face-centered cubic Ru was studied in r2SCAN, where its B0 equals 334 GPa. In the lab, Ru (P63/mmc) shows a bulk modulus of 316 GPa.
Within r2SCAN, Nb is found to have a B0 of 174 GPa. As measured, Nb (Im-3m) has a bulk modulus of 170.2 GPa (300 K).
Within r2SCAN, antiperovskite Sc3SnC is found to have a B0 of 107 GPa.
Cu was studied in EAM (force field), where its B0 equals 139 GPa. Experiment gives it a bulk modulus of 139 GPa (99.90% pure).
Within PBE, Sr2ZrVO6 (P4/mmm) is found to have a B0 of 163 GPa.
Ga4PAs2Sb (I-42m) was studied in PBE, where its B0 equals 58 GPa.
Within SevenNet-l3i5 (machine-learned potential), Ba2TiRuO6 (Fm-3m) is found to have a B0 of 159 GPa.
YGaAl4N6 (Cm) was studied in PET-MAD-S 1.6 (machine-learned potential), where its B0 equals 180 GPa.
ordered Si0.5Sn0.25Ge0.25 (P-4m2) was studied in LDA, where its B0 equals 71 GPa.
Within MACE-MPA-0 (machine-learned potential), Bi2TiAlO6 (R3) is found to have a B0 of 114 GPa.
AuVO2 (R-3m) was studied in MACE-MPA-0 (machine-learned potential), where its B0 equals 46 GPa.
Within r2SCAN+D3(BJ), rock-salt SrTe (Fm-3m) is found to have a B0 of 36 GPa. Measurements on it find a bulk modulus of 40 GPa (powder, high-pressure X-ray diffraction).
moissanite-6H (SiC) was studied in PET-OMat-S (machine-learned potential), where its B0 equals 212 GPa. When it is measured, the bulk modulus is 226 GPa (6H polytype, single crystal, 300 K, single-crystal XRD in diamond anvil cell).
Within PET-MAD-S 1.6 (machine-learned potential), ordered Ga0.5Al0.5As (P3m1) is found to have a B0 of 67 GPa.
Within PET-MAD-S 1.6 (machine-learned potential), VMoGeSi3 (Amm2) is found to have a B0 of 177 GPa.
Within PET-OMAD-S (machine-learned potential), Au3Cu3In2 (Amm2) is found to have a B0 of 112 GPa.
InN (F-43m) was studied in SevenNet-l3i5 (machine-learned potential), where its B0 equals 126 GPa. Experiment gives InN (wurtzite, P63mc) a bulk modulus of 125.5 GPa (X-ray diffraction).
diamond-cubic Ge (Fd-3m) was studied in LAK, where its B0 equals 63 GPa. Measurements on it find a bulk modulus of 75.2 GPa (single crystal, 298 K, from single-crystal stiffnesses).
Mg4ZnSe5 (I4/m) was studied in PBE+D3(BJ), where its B0 equals 67 GPa.
MnFe2 (P-3m1) was studied in PET-OMat-S (machine-learned potential), where its B0 equals 67 GPa.
rhombohedral graphite (C) (started as R-3m (form 1)) was studied in optB88-vdW, where its B0 equals 168 GPa. As measured, C (diamond, Fd-3m) has a bulk modulus of 446 GPa.
Ni3Sb (Pm-3m) was studied in CHGNet 0.3.0 (machine-learned potential), where its B0 equals 196 GPa.
Within PBEsol, SnBi (Fm-3m) is found to have a B0 of 54 GPa.
Within PET-OMAD-S (machine-learned potential), SbGa2P2As (Imm2) is found to have a B0 of 50 GPa.